PbSnSSe [Amm2], -1% uniaxial strain along [100] by HSE06@PBE => calculated smallest direct gap 1.099 eV
YLuAl2O6 [P-3m1], +2% biaxial strain in the (10-10) plane, other dimensions held by PBE0@PBE => calculated smallest direct gap 6.202 eV
YSc3InN5 [Cm], [010] axis strained uniaxially by +1.2% by PBE => calculated smallest direct gap 1.296 eV
Cs3Bi [Fm-3m] by GW (G₀W₀@PBEsol) => calculated smallest direct gap 1.133 eV
vacancy-ordered double perovskite K2TiCl6 [Fm-3m] by PBEsol => calculated smallest direct gap 2.063 eV
MgZn4SeTe4 [Imm2], +1.2% uniaxial strain along [001] by PBE => calculated smallest direct gap 1.123 eV
ordered Cd0.5Mg0.5Te [P3m1] by r2SCAN => calculated smallest direct gap 1.839 eV
Ga4Al4P3As5 [Pm], [010] axis strained uniaxially by -0.8% by HSE06@PBE => calculated smallest direct gap 1.879 eV
Os2P2NI [Pc] by r2SCAN (remark: doubtful: the gap is so narrow that the bands may be crossed or inverted) => calculated smallest direct gap 0.179 eV
alpha-ZnSO4, [010] axis strained uniaxially by +0.8% by PBEsol => calculated smallest direct gap 4.060 eV
K2WO4 [C2/m], (001) in-plane biaxial strain of +1.6% by PBE0@PBE => calculated smallest direct gap 7.124 eV
wurtzite MgO by WC => calculated smallest direct gap 3.377 eV [experimental value: MgO (Fm-3m): band gap = 7.8 eV (direct)]
TaSb2VO10 [Amm2], +2.25% (010) biaxial strain, out-of-plane dimension fixed by PBEsol => calculated smallest direct gap 1.056 eV
ZnTe [P63mc], started as P63mc (form 1) by HSEsol => calculated smallest direct gap 2.141 eV [experimental value: ZnTe (F-43m): band gap = 2.39 eV (2 K)]
SnGe3O7 [C2] by HSE06@PBE => calculated smallest direct gap 3.270 eV
Y3InAlN5 [Cm], in the unit cell of Sc3InAlN5 by r2SCAN => calculated smallest direct gap 1.453 eV